DFT results

With HSE06 hybrid DFT, we obtain for MnTe2Zn [Cm] (+1.5% (010) biaxial strain) a largest on-site spin moment of 4.447 Bohr magnetons. With DFT-LDA, we obtain for scandium aluminate [Cm] (uniaxial strain ε = -0.8% along [100]) (remark: doubtful: the differences between the cells may be largely numerical noise or rounding) a direction-averaged hole mass mh (harmonic mean) of 1.686 m_e. With HSE06@PBE, we obtain for sinoite (disilicon dinitride oxide) (-4.5% (001) biaxial strain) a calculated E_gap of 7.02 eV. Calculations on Sn3S5Se [P3m1] (-1.5% biaxial strain in the (0001) plane) with r2SCAN+D3(BJ) yield a direction-averaged hole mass mh (harmonic mean) of 0.526 m_e. Calculations on GeSi [Pm] (uniaxial strain ε = -0.8% along [010]) with Tersoff (force field) yield a V/N of 21.2 Å3/atom. With GGA-PBE, we obtain for Pt7NiGe2Si6 [Pm] (-1.6% uniaxial strain along [100]) a DOS near EF (about ±0.4 eV) of 0.256 states/eV per atom. Calculations on Al4PAs3 [R3m] with GGA-PBEsol (remark: without LO-TO splitting) yield a highest phonon wavenumber at q = 0 (without LO–TO splitting) of 431 cm^-1. Calculations on B2CrMo [I-4m2] with MACE-MPA-0 (machine-learned potential) yield a softest optical mode frequency at q = 0 (negative if unstable) of 141.7 cm^-1. Calculations on Ge6Pb2Si3Sn [P31m] (-2.4% (0001) biaxial strain) with r2SCAN meta-GGA yield a softest optical mode frequency at q = 0 (negative if unstable) of 42.13 cm^-1. Calculations on Co2Li3NiO6 [C2/m] (+1.6% biaxial strain in (001), no Poisson relaxation) with DFT-LDA yield a net magnetization of 0.08 μ_B/atom. Calculations on Ge3N8Si2Sn [Pm] (uniaxial strain ε = +0.75% along [100]) with GGA-PBE yield an average strain perpendicular to the loading direction of -0.150 %. Experimentally, unstrained BaZrO3 (Pm-3m) has a volume of 14.73 Å³/atom (diffraction). Calculations on cubic BZO (uniaxial strain ε = -1% along [111]) with PET-OMat-S (machine-learned potential) yield a V/N of 15.1 Å3/atom.